DFT results

- In2N3Y (Cmcm): PET-MAD-S 1.6 (machine-learned potential) bulk modulus 139 GPa
- In2GaAlO6 (R3): SevenNet-l3i5 (machine-learned potential) bulk modulus 180 GPa
- HgS7SeZn7 (Pm): Stillinger-Weber (force field) bulk modulus 82 GPa
- Ca3La3Cd2 (R-3m): SevenNet-l3i5 (machine-learned potential) bulk modulus 24 GPa
- Li4Ge2Se5S (P1): PET-MAD-S 1.6 (machine-learned potential) bulk modulus 31 GPa
- Be2Br3Cl (Cm): PET-OMAD-S+D3(BJ) (machine-learned potential) bulk modulus 13 GPa
- Ag2BiInLi4 (R3m): DFT (PBEsol) bulk modulus 48 GPa
- Mn4NbTi (P63mc): PET-OMat-S (machine-learned potential) bulk modulus 185 GPa
- Mo2SSe2Te (P21/m): PET-MAD-S 1.6+D3(BJ) (machine-learned potential) bulk modulus 35 GPa
- WTiIr2O8 (Immm): PET-OMat-S (machine-learned potential) bulk modulus 239 GPa
- Al3AsGa3P5 (Cm): GFN1-xTB (tight binding) bulk modulus 65 GPa
- Ba2O9Sn2SrZr (P3m1): rigid-ion Morse (force field) bulk modulus 162 GPa
- NbSi3C4 (P3m1): DFT (PBEsol) bulk modulus 211 GPa
- PbF2 (Fm-3m): DFT (PBE) bulk modulus 79 GPa [measured: bulk modulus 61.07 GPa (fluorite, single crystal, from stiffness constants)]
- HgMg2STe3Zn (Pmm2): DFT (LDA) bulk modulus 48 GPa
- Ge2NiPd (Pmn21): SevenNet-l3i5 (machine-learned potential) bulk modulus 131 GPa
- W12TaMo (P-1): EAM (force field) bulk modulus 295 GPa
- Pb2SSe2Sn2Te (Pmmm): PET-OMat-S (machine-learned potential) bulk modulus 46 GPa
- Ge2SeSn2Te3 (Cm): MACE-MPA-0 (machine-learned potential) bulk modulus 26 GPa
- HfZr2TiSi3Ge (Pm): PET-OMAD-S (machine-learned potential) bulk modulus 136 GPa
- rock salt OZn (Fm-3m): DFT (PBE) bulk modulus 166 GPa [measured: bulk modulus 202.5 GPa (powder, 300 K, high-pressure X-ray diffraction)]
- PbCdTe2 (R-3m): DFT (PBE) bulk modulus 42 GPa
- BS3Sc (R-3c): DFT (PBE) bulk modulus 71 GPa
- AsPTa (C2/m): DFT (PBEsol) bulk modulus 163 GPa